| compound | symmetry | case | functional | calculated band gap [eV] | lab value |
|---|---|---|---|---|---|
| ordered Ga0.5Al0.5N | P3m1, #156 | +1% biaxial strain in the (0001) plane | GW (G0W0 from PBE) | 4.21 | - |
| Ga5AlN6 | R3, #146 | +1% uniaxial strain along [0001], other dimensions held | r²SCAN | 2.60 | - |
| LuCuSn | P63mc | - | SCAN | 0.00 | - |
| ordered Zn0.25Cd0.75Te | P-43m, #215 | -3.6% uniaxial strain along [110] | HSE03 | 1.57 | - |
| ordered Sn0.5Si0.5O2 | R-3m, #166 | at 2 GPa | PBEsol | 2.95 | - |
| LiNb2O5 | Cmmm | +2.25% uniaxial strain along [010], other dimensions held | PBEsol | 0.00 | - |
| Ca2HfNbO6 | P4/mmm, #123 | - | PBEsol | 0.00 | - |
| Sn5Si3 | P-43m | on the lattice of Sn5Ge3 | PBEsol | 0.00 | - |
| ScBiO4 | I-4, #82 | - | PBE | 2.28 | - |
| CdSe | F-43m, #216 | on the lattice of CdS | HSE06@PBE | 1.69 | unstrained CdSe (zincblende, F-43m): band gap 1.7 eV (300 K) |
| ordered Ba0.5Ca0.5F2 | R-3m, #166 | - | revPBE+D3(BJ) | 6.48 | - |
| YScInN3 | P3m1, #156 | - | PBE | 1.20 | - |
| hexagonal CdTe | - | - | HSE06@PBE | 1.48 | CdTe (wurtzite, P63mc): band gap 1.53 eV (nanostructure, micro-photoluminescence) |
| Zr3NbC4 | R-3m, #166 | +2% biaxial strain in the (0001) plane, other dimensions held | WC | 0.00 | - |
| YNbO4 | Cmmm, #65 | - | HSE06@PBE | 4.23 | YNbO4 (C2/c): band gap 4.1 eV (powder, absorption edge and luminescence excitation) |
| Ti3P-type Nb3Si | - | - | PBEsol | 0.00 | band gap 0 eV (Ti3P type, a metal, no gap) |